With DFT-r2SCAN, we obtain for CaRhIn (Pnma) a lowest principal value of ρ$_{e}$-ph at room temperature from r2SCAN with any correction for spin-orbit interaction of 15.36 micro-ohm cm. With strained cells' stresses (r²SCAN+rVV10), we obtain for monoclinic Sn$_{2}$Ba$_{3}$P$_{4}$ (P2$_{1}$/c) a P-wave modulus M as provided to AMSET of 77 GPa. With r²SCAN+rVV10, we obtain for monoclinic Cs$_{2}$SiS$_{3}$ (C2/m) an incompressibility of 19 GPa. With DFT-PBEsol, we obtain for ZnO (zinc oxide) an elastic shear modulus of 40 GPa and an elastic modulus of 111 GPa. As measured, it has a shear modulus of 45 GPa (wurtzite) and a Young's modulus of 124 GPa (wurtzite). With DFT-r2SCAN, we obtain for the (10$\bar{1}$0) face of hexagonal CoZr$_{6}$As$_{2}$ (P$\bar{6}$2m) (non-spin-polarized) a specific surface energy of 1.62 J/m2. Calculations on hexagonal Pd$_{2}$BiTe$_{2}$ (P6$_{3}$/mmc) with the Boltzmann equation for a metal (r²SCAN, scaled by Ziman's formula, with PBEsol's spin-orbit correction) yield a phonon-limited resistivity at 77 K from the Ziman formula (r2SCAN, including any spin-orbit correction) of 8.72 micro-ohm cm. Calculations on anticotunnite rubidium sulfide with HSE06+D3 yield a calculated smallest direct gap of 3.30 eV and a crystal density of 3.47 g/cc. In experiments on Rb2S (Fm-3m), the density is 2.912 g/cm³ (given as specific gravity). Calculations on tetragonal InCuGeS$_{4}$ (I$\bar{4}$) with r²SCAN, of the electrons alone, at long wavelengths yield a birefringence magnitude of 0.022 and an optical index n of 2.594. Calculations on rhombohedral Mo$_{2}$Ta$_{2}$C$_{3}$ (R$\bar{3}$m) with DFT-r2SCAN yield an incompressibility of 298 GPa. Calculations on tetragonal SnIn$_{2}$Y (P4/mmm) with DFT-r2SCAN yield an elastic shear modulus of 22 GPa and an elastic modulus of 59 GPa. Calculations on rhombohedral Ho$_{2}$SiI$_{2}$ (R$\bar{3}$m) with DFT-HSE06 (remark: 4f levels left out) yield a calculated bandgap energy of 0.48 eV. With a photodiode's simulation (drift-diffusion, with HSE06's gap and AMSET on r²SCAN's bands), we obtain for trigonal BaGeTeO$_{6}$ (P312) (wavelength: 355, thickness: 2000, diameter: 50, bias: 3, gap: HSE06, bands: semilocal) (remark: for evenly absorbed light, since the calculation absorbs none) a bandwidth (BW) as a photodiode of 0.19 GHz and a saturation photocurrent density of 41.8 A/cm². With DFT-r2SCAN, we obtain for orthorhombic ordered In$_{0.75}$Al$_{0.25}$N (Pmn2$_{1}$) a net spin moment of 0.00 Bohr magnetons per atom. Calculations on cubic Lu$_{2}$Sn$_{2}$O$_{7}$ (lutetium stannate) (Fd$\bar{3}$m) with DFT-HSE06 yield a calculated smallest direct gap of 4.42 eV. Calculations on monoclinic CdSbSe$_{2}$Cl (C2/m) with r²SCAN+rVV10 yield a m$_{h}$* along the heaviest direction of 3.80 mₑ, a separation ΔE between the top valence band and the next lower band at the hole band edge of 0.38 eV, a minimum VB1–VB2 splitting over states near the VBM of 0.21 eV and a magnitude of the exchange splitting of the valence band edge of 0.00 eV. Calculations on Ba2CaGe2N2 (P21/m) with DFT-r2SCAN yield an E$_{form}$ of -0.79 eV/atom. With DFT-r2SCAN, we obtain for rhombohedral BaSb$_{2}$B$_{2}$O$_{7}$ (R32) a high-frequency dielectric constant ε$_{∞}$ of 3.96, a lowest optical phonon frequency at Γ of 68 cm-1 and a highest Γ-point phonon frequency including LO–TO splitting of 1048 cm-1. Calculations on the (10$\bar{1}$1) face of C40 tantalum disilicide with DFT-r2SCAN yield a specific surface energy of 1.99 J/m2. With DFT-HSE06, we obtain for orthorhombic GaCdAsS (Pmn2$_{1}$) a calculated bandgap energy of 1.49 eV. Calculations on hexagonal CuTi$_{5}$Sb$_{3}$ (P6$_{3}$/mcm) with DFT-r2SCAN yield an E$_{form}$ of -0.55 eV/atom. Calculations on Sc2SiS (I41/amd) (temperature: 300, mass of: S, mass: 80.0) with Boltzmann equation in the hybrid HSE06, with S's mass set to 80 (remark: without scattering by electrons; metallic, and in good metals electrons carry most of the heat; the lattice part leaves out scattering by electrons, so may be too high) yield an orientationally averaged κ$_{ph}$ at room temperature from the BTE with HSE06 force constants and an artificial mass for one element of 22.58 W m⁻¹ K⁻¹, a largest eigenvalue of the κ$_{l}$ tensor at room temperature (Peierls–Boltzmann equation, HSE06, mass of one species rescaled) of 25.45 W m⁻¹ K⁻¹, a lattice thermal conductivity along the least conductive direction at room temperature (BTE, HSE06, atomic mass of one element changed) of 16.85 W m⁻¹ K⁻¹, a phonon thermal conductivity anisotropy (highest/lowest direction) at room temperature from the Boltzmann equation in HSE06, with mass substitution on one element of 1.51, an average isotopically pure lattice thermal conductivity at room temperature (BTE, HSE06, atomic mass of one element changed) of 23.12 W m⁻¹ K⁻¹ and a κ$_{L}$ along a at room temperature (HSE06 BTE, one element's mass changed) of 25.45 W m⁻¹ K⁻¹. Calculations on Sr5Rh2 (C2/c) with DFT-r2SCAN yield a spin polarization of the current (negative for minority spin) of 0.00 %, a lowest intraband plasma frequency over all polarization directions of 1.68 eV, a maximum plasma frequency over all directions of 2.26 eV, a resistivity scaling figure of merit ρ$_{0}$ × λ of 41.4 10⁻¹⁶ Ω m², a resistivity–mean free path product along the most favorable axis of 34.4 10⁻¹⁶ Ω m² and a ρλ along the worst axis of 61.6 10⁻¹⁶ Ω m². With DFT-r2SCAN, we obtain for orthorhombic HgBaS$_{2}$ (Pmc2$_{1}$) (temperature: 100) a r2SCAN Boltzmann-transport lattice thermal conductivity κ$_{l}$ along the best-conducting direction at 100 K of 4.35 W m⁻¹ K⁻¹, a mean κ$_{lat}$ at 100 K with no phonon–isotope scattering (r2SCAN phonon BTE) of 3.17 W m⁻¹ K⁻¹, a 4ph scattering rate Γ$_{4ph}$ normalised by the total rate for heat-carrying modes at 100 K (BTE with r2SCAN force constants) of 6.3 %, a MFP below which phonons contribute 50% of κ$_{lat}$ at 100 K (r²SCAN, BTE) of 49.7 nm, a lattice thermal conductivity along the a axis at 100 K from the Boltzmann transport equation with r2SCAN of 4.35 W m⁻¹ K⁻¹ and a lattice contribution to the thermal conductivity along b at 100 K (Boltzmann transport, r2SCAN meta-GGA) of 2.07 W m⁻¹ K⁻¹. Calculations on CuSbS2 (Pnma) (temperature: 300) with HSE06+D3 yield a largest principal value of the lattice thermal conductivity tensor at room temperature (HSE06, phonon BTE) of 6.08 W m⁻¹ K⁻¹, an isotropic average of κ$_{l}$ at room temperature in the absence of isotopic disorder (HSE06 Boltzmann transport calculation) of 4.31 W m⁻¹ K⁻¹, a four-phonon scattering rate normalized to the total rate for heat-carrying phonons at room temperature (BTE at the HSE06 level) of 14.0 %, a phonon mean free path at 50% cumulative lattice thermal conductivity at room temperature (BTE, HSE06) of 86.0 nm, an a-axis lattice thermal conductivity at room temperature (BTE, HSE06) of 4.18 W m⁻¹ K⁻¹ and a lattice thermal conductivity κ$_{b}$ at room temperature from HSE06 BTE calculations of 6.08 W m⁻¹ K⁻¹. In experiments on it, the thermal conductivity is 1.5 W/(m K) (300 K). With r²SCAN+rVV10, we obtain for tetragonal Ga$_{2}$CdGeAs$_{4}$ (I$\bar{4}$2m) a cell volume per atom of 23.7 Å³/atom. With r²SCAN+rVV10, we obtain for normal spinel magnesium aluminate an incompressibility of 203 GPa. In the lab, it shows a bulk modulus of 196 GPa (spinel). With r²SCAN+U, we obtain for AgZn3V4O12 (R-3) an incompressibility of 218 GPa. With DFT-HSE06, we obtain for rhombohedral Ga$_{4}$HgSb$_{4}$Te (R3m) a calculated bandgap energy of 0.57 eV. Calculations on hexagonal MnScGe (P$\bar{6}$2m) with r²SCAN+rVV10 yield a maximum local magnetic moment of 3.52 μB, a saturation magnetic polarisation J$_{s}$ of 0.00 T, a magnitude of the spin polarization at the Fermi level of 0.00 % and a lowest energy among non-FM spin configurations, referenced to FM of -57 meV per magnetic atom. Calculations on orthorhombic InScS$_{3}$ (Cmc2$_{1}$) (temperature: 300, mass of: In, mass: 45.0) with Boltzmann equation in r²SCAN+rVV10, with In's mass set to 45 yield an orientation-averaged phonon thermal conductivity at room temperature from the Boltzmann transport equation using r²SCAN and a modified mass for one element of 5.52 W m⁻¹ K⁻¹, a largest principal value of the r2SCAN BTE lattice thermal conductivity tensor at room temperature with the mass of one element artificially altered of 8.60 W m⁻¹ K⁻¹, a smallest principal component of the lattice thermal conductivity tensor at room temperature from the Boltzmann transport equation with r²SCAN and a modified mass for one element of 1.41 W m⁻¹ K⁻¹, a κ$_{lat}$ anisotropy ratio (max/min) at room temperature from the r2SCAN phonon BTE with mass substitution on a single element of 6.09, a mean phonon thermal conductivity of the isotopically pure crystal at room temperature from the Boltzmann transport equation in r2SCAN, with the mass of one element altered of 5.54 W m⁻¹ K⁻¹ and a mean relative phonon linewidth at room temperature (BTE, r2SCAN, one element's mass changed) of 1.70 %. Calculations on Hf2NbMn3 (Amm2) with DFT-r2SCAN yield a calculated bandgap energy of 0.00 eV. With DFT-r2SCAN, we obtain for orthorhombic Al$_{10}$Re$_{2}$Th (Cmcm) an energy width of the hyperbolic regime of 0.00 eV, a C* of 1, a L* value of 81, an a* (+ red, − green) of -1, a CIELAB b* of 1 and a minimum plasma energy over polarizations of 2.12 eV.